ScAu2 (I4/mmm) / r²SCAN / formation energy per atom -0.87 eV atom⁻¹; vs expt.: formation enthalpy -250.2 kJ/mol (high-temperature direct synthesis calorimetry)